r2SCAN+U run on KFePdF6 (space group P4mm) finished: mass per unit volume = 3.78 g cm⁻³, decomposition energy (negative if stable) = 66 meV atom⁻¹
r²SCAN run on LiAc2TaO6 (space group P21/m) finished: mass per unit volume = 8.70 g cm⁻³, decomposition energy (negative if stable) = 75 meV atom⁻¹, energy of cohesion = 6.68 eV per atom
GGA-PBE run on LiCaGa2Ge2 (space group #164) finished: formation energy per atom = -0.37 eV per atom
r2SCAN+rVV10 run on RaMnO2 (space group #63) finished: mass per unit volume = 7.89 g cm⁻³, energy of cohesion = 5.06 eV per atom, density of states at the Fermi level = 0.035 per eV per atom
GGA-PBE run on CoH (space group #194) finished: mass per unit volume = 7.81 g cm⁻³, decomposition energy (negative if stable) = 50 meV atom⁻¹, energy of cohesion = 3.60 eV per atom, density of states at the Fermi level = 0.82 per eV per atom
r²SCAN run on HfTa4C5 (space group #87) finished: average volume per atom = 11.3 Å3/atom
HSE run on Li2AgAsSe4 (space group Pmn21) finished: calculated energy band gap = 2.01 eV
r2SCAN+U run on V2O3F (space group Imma) finished: calculated smallest direct band-gap energy Eg,dir = 0.53 eV
PBE+D3 run on POF3 (space group #164) finished: average volume per atom = 15.8 Å3/atom
r²SCAN run on NaY2C (space group P63/mmc) finished: magnetic moment = 0.39 μB per atom
r2SCAN+rVV10 run on Ba4InSbTe4 (space group #156) finished: average volume per atom = 41.5 Å3/atom
r²SCAN run on Ti4CN3 (space group #139) finished: magnetic moment = 0.00 μB per atom
r²SCAN run on W2RuB (space group #63) finished: average volume per atom = 12.7 Å3/atom
r2SCAN+D4 run on La2GeI2 (space group #164) finished: formation energy per atom = -1.50 eV per atom
GGA-PBE run on NiBrCl (space group #160) finished: mass per unit volume = 3.80 g cm⁻³, decomposition energy (negative if stable) = 10 meV atom⁻¹, energy of cohesion = 3.05 eV per atom
r²SCAN run on CaIrIn (space group Pnma) finished: mass per unit volume = 8.81 g cm⁻³, decomposition energy (negative if stable) = 39 meV atom⁻¹, energy of cohesion = 4.40 eV per atom, density of states at the Fermi level = 0.45 per eV per atom
r2SCAN+rVV10 run on RbBeAs (space group #12) finished: mass per unit volume = 3.61 g cm⁻³, decomposition energy (negative if stable) = -116 meV atom⁻¹, energy of cohesion = 3.15 eV per atom
r2SCAN+U run on Rb2NiO3 (space group C2/m) finished: calculated energy band gap = 0.99 eV
r²SCAN run on Na3VO4 (space group #31) finished: formation energy per atom = -2.36 eV per atom; vs measured: Na3VO4 (cubic): formation enthalpy = -1841.4 kJ/mol (298 K)
r²SCAN run on Zr4Ir4Si7 (space group #139) finished: magnetic moment = 0.00 μB per atom
r²SCAN run on EuNbO2N (space group #26) finished: G = 76.8 GPa, elastic modulus (E) = 198 GPa
PBE linear response run on Ba2FeReO6 (space group #186), transition: Curie finished: θCW (linear response) = 755 K, magnon bandwidth from linear-response theory = 178 meV, spin-wave stiffness D from linear response = 685 meV Å²
HSE run on Bi2MnTe4 (space group #166) finished: calculated energy band gap = 1.37 eV; vs measured: band gap = 0.17 eV (single crystal, 30 K, infrared interband onset)
HSE run on SbBr4Cl (space group #2) finished: calculated smallest direct band-gap energy Eg,dir = 1.83 eV
r2SCAN+U run on RbNiZrF7 (space group #38) finished: mass per unit volume = 4.16 g cm⁻³, decomposition energy (negative if stable) = 83 meV atom⁻¹
r²SCAN run on CuF4 (space group #43) finished: mass per unit volume = 4.14 g cm⁻³, decomposition energy (negative if stable) = 175 meV atom⁻¹, energy of cohesion = 2.65 eV per atom
r²SCAN run on Nb4O5 (space group #137) finished: maximum local magnetic moment = 0.17 μ_B, saturation magnetization = 0.00 T, ferromagnetic stabilization energy relative to the lowest competing magnetic order = -13 meV per magnetic atom
r2SCAN with independent particles and HSE06's gap, at long wavelengths run on Pb2O3 (space group #167), gap: HSE06, wavelength: 589, thickness: 500 finished: independent-particle refractive index in the long-wavelength limit = 2.27, IPA birefringence Δn(0) in the static limit = 0.089
r²SCAN run on MnNiSb (space group #166) finished: mass per unit volume = 7.63 g cm⁻³, decomposition energy (negative if stable) = 82 meV atom⁻¹, energy of cohesion = 3.77 eV per atom, density of states at the Fermi level = 0.32 per eV per atom; vs measured: MnNiSb (C1_b half-Heusler, F-43m): density = 7530 kg/m³
r²SCAN run on CaCrSiO4 (space group C2/c) finished: average volume per atom = 12.4 Å3/atom
HSE run on Na4PdS3 (space group Immm) finished: calculated smallest direct band-gap energy Eg,dir = 2.14 eV
r2SCAN+rVV10 run on ThP2 (space group #62) finished: mass per unit volume = 7.46 g cm⁻³, decomposition energy (negative if stable) = 24 meV atom⁻¹, energy of cohesion = 5.76 eV per atom, density of states at the Fermi level = 0.12 per eV per atom